First-principles data

Au2TiF6 (#162), fixed Ag2TiF6 cell
functional: r2SCAN
mean nearest-neighbour distance: 1.996 Å
average Au-site bond length (6 nearest neighbors): 2.450 Å

L10 MnPd (P4/mmm)
functional: r2SCAN
remark: not the ground state; without LO-TO splitting
top zone-centre optical mode: 213 cm⁻¹

K2Au2SeS (#26)
functional: WC
remark: doubtful: it includes the strain energy of another functional's geometry
formation energy: -0.70 eV/atom

V2SiMoC4 (#156)
functional: LAK
remark: doubtful: it includes the strain energy of another functional's geometry
formation energy: 0.11 eV/atom

MnCoAl4 (P4/mmm)
functional: HSE06
magnetization M: 0.27 Bohr magnetons per atom

Fr2BaCl4 (#139)
functional: HSE06
computed E_gap: 5.59 eV

AuCu5Al2 (#139)
functional: HSE06
average DOS within approximately ±0.2 eV of the Fermi level: 0.254 states/eV per atom

ordered Sr0.5Ba0.5O2 (#5), fixed SrCaO4 cell
functional: PBEsol
remark: doubtful: this method may have relaxed the cell to another structure than the given one
total (electronic + ionic) dielectric constant: 10.3

HfGe2TiO8 (Cmm2)
functional: r2SCAN
elastic-constant Debye temperature T_D: 660.3 K

Hf2N2O (#139)
functional: PET-OMAD-S (machine-learned potential)
Voigt–Reuss–Hill shear modulus: 41.15 GPa
E_VRH: 114.0 GPa
elastic modulus C11: 205.0 GPa
elastic modulus C12: 143.0 GPa
elastic modulus C13: 134.7 GPa
elastic modulus C33: 270.0 GPa

Ti2AgPtGa2 (P-6m2)
functional: OFR2
average DOS within approximately ±0.2 eV of the Fermi level: 0.773 states/eV per atom

Cu2CdSiSSe3 (#8), +1.6% [100] uniaxial strain, lateral dimensions fixed
functional: PBE0
computed E_gap: 2.30 eV

Ta2Ni2Sn (#65), fixed Zr2Ni2Sn cell
functional: PBEsol
average DOS within approximately ±0.2 eV of the Fermi level: 1.016 states/eV per atom

Zr2Zn2GaSn (#187)
functional: optPBE-vdW
computed E_gap: 0.00 eV

Rb2HOBr (#11), +1% [001] uniaxial strain, lateral dimensions fixed
functional: HSE06
computed minimum direct band gap: 4.969 eV

ZnSe (R3m)
functional: PET-MAD-S 1.6 (machine-learned potential)
V/N: 22.8 Å^3/atom
lab value: ZnSe (F-43m): volume 22.55 Å³/atom (diffraction)

ordered ScSe0.5S0.5 (#194)
functional: HSE06
average DOS within approximately ±0.2 eV of the Fermi level: 0.265 states/eV per atom
relative total energy (R3m phase taken as zero): -23.31 meV/atom

NiNb2O6 (#12)
functional: PBEsol
remark: without LO-TO splitting
top zone-centre optical mode: 820 cm⁻¹
lab value: NiNb2O6 (columbite, orthorhombic, Pbcn): highest zone-centre phonon 882 cm⁻¹ (powder, 300 K, micro-Raman)

CsMg4P3 (#123)
functional: PET-OMat-S (machine-learned potential)
Voigt–Reuss–Hill shear modulus: 18.58 GPa
E_VRH: 46.16 GPa
elastic modulus C11: 86.16 GPa
elastic modulus C12: 16.01 GPa
elastic modulus C13: 10.35 GPa
elastic modulus C33: 41.03 GPa

CaBiO2I (#107), fixed PbBiO2I cell
functional: HSE06
computed E_gap: 2.53 eV

Ca4PdPtAu2P4 (#44)
functional: PET-OMat-S (machine-learned potential)
Voigt–Reuss–Hill shear modulus: 31.01 GPa
E_VRH: 81.88 GPa
largest normal-mode wavenumber at the simulation cell's Brillouin-zone center: 340.7 cm⁻¹
E_mix (ref. Ca2PdAuP2 and Ca2PtAuP2, both P-6m2): -1.294 meV/atom
isotropic Poisson ratio (VRH): 0.320
longitudinal sound velocity v_l (polycrystalline): 4.239 km/s

TiRh2Zn (#225)
functional: HSEsol+SOC
V/N: 13.4 Å^3/atom

Sr2H4SeS3 (#8), -3% strain applied along the [001] axis
functional: r2SCAN+D3(BJ)
V/N: 22.2 Å^3/atom

cinnabar-type HgTe, +1% biaxial strain parallel to (11-20)
functional: PBEsol
strain energy per atom: 1.081 meV/atom
average of the two in-plane principal stresses (tension taken as positive): 0.572 GPa